Computed values

formula, space group, observed, method, result
SnS2, "I-42d, tetragonal", "SnS2 (CdI2 type, P-3m1): band gap 2.21 eV (single crystal, 300 K, indirect, allowed transitions, optical absorption); SnS2 (P-3m1): smallest direct gap 2.88 eV (optical measurement)", r²SCAN+rVV10, calculated min. direct gap 2.14 eV; calculated E_gap with SO coupling 2.14 eV
MnInO3, "P-1, triclinic", "MnInO3 (hexagonal manganite, P63cm): ordered moment 3.25 μB (for Mn, 1.5 K, neutron powder diffraction)", r²SCAN+U, max. atomic-sphere spin moment ms 3.33 μ_B
Y2ZrPt2, "P4/mbm, tetragonal", -, r2SCAN meta-GGA, width of the hyperbolic frequency range 0.00 eV; mean interband ε″ (800–2500 nm) 33
CuNiF4, "Pc, monoclinic", -, r²SCAN+U, rigidity modulus 34.2 GPa; elastic modulus (E) 92.2 GPa; Poisson's ratio 0.35; calculated density 4.93 g/cc; incompressibility K 99.0 GPa; universal elastic anisotropy index 0.83